DFT results

Compound & Space group & System & Functional & Volume [Å³ per atom] & experimental value \\
\hline
orthorhombic Au3Ag & Fmmm & - & PET-OMat-S (machine-learned potential) & 17.9 & - \\
tetragonal CaPtSn2Si & I4mm & - & MS1 & 22.5 & - \\
L12 Pt3Sn & Pm-3m & - & SevenNet-0 (machine-learned potential) & 16.8 & volume = 16.00 Å³/atom (diffraction) \\
rhombohedral KYS2 & R-3m & +1% biaxial strain in the (11-20) plane & PBEsol & 25.4 & unstrained KYS2 (R-3m): volume = 25.54 Å³/atom (293 K, diffraction) \\
tetragonal SrIrFeB2 & I-4m2 & - & r²SCAN+rVV10 & 15.2 & - \\
orthorhombic KLiSe & Pnma & - & optPBE-vdW & 24.4 & KLiSe (P4/nmm): volume = 24.62 Å³/atom (diffraction) \\
monoclinic CaNi3ZnAl & P2/m & - & BEEF-vdW & 15.5 & - \\
orthorhombic CdSiPBi & I2_12_12_1 & +1.2% uniaxial strain along [010] & r²SCAN+D4 & 26.4 & - \\
cubic MgScIrRh & F-43m & - & SevenNet-l3i5 (machine-learned potential) & 16.1 & - \\
orthorhombic ordered SnCl1.5Br0.5 & Cmcm & - & LDA & 30.6 & - \\
PtAl5 & I4/mcm & - & PET-MAD-S 1.6 (machine-learned potential) & 16.5 & - \\
cubic MgTiIrGa & F-43m & - & PBEsol & 14.7 & - \\